DFT results

crystal, symmetry, system, functional, calculated band gap [eV], experimental value
In2 S8 Zn5, I-4m2, +0.8% axial strain in the [110] direction, DFT-HSE06, 2.6, "unstrained In2 S8 Zn5 (P3m1): band gap = 2.88 eV (powder, diffuse reflectance)"